DFT results

Crystal	Symmetry	expt.	Theory	Average volume per atom [Å³ per atom]
RbCaH3 (rubidium calcium hydride)	Pm-3m, #221	volume 18.80 Å³/atom (diffraction)	r²SCAN	18.4